[DFT-PBEsol] Mn2PtNi5 (space group Pmmm): density of states within about 0.2 eV of the Fermi level = 1.100 states/eV per atom, spin polarisation near the Fermi level = 13.58 %, largest spin moment on one atom = 3.174 μB
[HSE06@PBE] NaSnN (space group P63mc): theoretical smallest direct gap = 2.100 eV
[revPBE] FePtNi (space group P3m1): density of states within about 0.2 eV of the Fermi level = 0.875 states/eV per atom, mean Fermi velocity = 3.977 10⁵ m/s, spin polarisation near the Fermi level = -59.34 %, largest spin moment on one atom = 2.929 μB
[r²SCAN+rVV10] zinc-blende indium monoantimonide: bulk modulus = 45 GPa; vs measured: bulk modulus = 45.6 GPa (zincblende, ultrasonic)
[AM05] rock-salt zirconium(III) nitride: volume = 11.8 Å³/atom; vs measured: volume = 11.99 Å³/atom (diffraction)
[r²SCAN+D3(BJ)] HCl (space group I4mm) (remark: doubtful): volume = 19.1 Å³/atom; vs measured: HCl (Cmc21): volume = 19.77 Å³/atom (diffraction)
[DFT (LDA)] Cs4WSeO6 (space group P3): volume = 24.5 Å³/atom
[DFT-PBEsol] Zr6CN5 (space group P2/m): volume = 12.0 Å³/atom
[WC] TlAlH4 (space group I4/mcm) (remark: doubtful: it includes the strain energy of another functional's geometry): energy of formation = 0.10 eV/atom
[DFT-PBE] LiNbSO (space group Pmm2), -2.4% strain applied along the [100] axis: theoretical band gap = 0.00 eV
[DFT (LDA)] indium(II) sulfide (space group Fm-3m) (remark: doubtful: it includes the strain energy of another functional's geometry): energy relative to the P-6m2 structure = 64.48 meV/atom
[DFT (LDA)] CdSSe4 (space group Pmn21), +0.8% strain applied along the [100] axis: hole mass (harmonic mean over directions) = 0.426 m_e
[DFT-PBEsol] CsCl-type nickel monoaluminide, under biaxial strain of +1.6% in the (111) plane (remark: without LO-TO splitting): top optical phonon = 311 cm-1
[r²SCAN+rVV10] CdSnO2 (space group P4mm), at a pressure of 1 GPa: volume = 16.2 Å³/atom
[RPBE] ordered InSe0.5S0.5, nanosheet (remark: doubtful): ionization energy = 6.11 eV
[SevenNet-l3i5 (machine-learned potential)] Mg3CdZn4O8 (space group Pm), +1% uniaxial strain along [001]: energy relative to the unstrained cell = 0.568 meV/atom, uniaxial stress, positive in tension = 1.421 GPa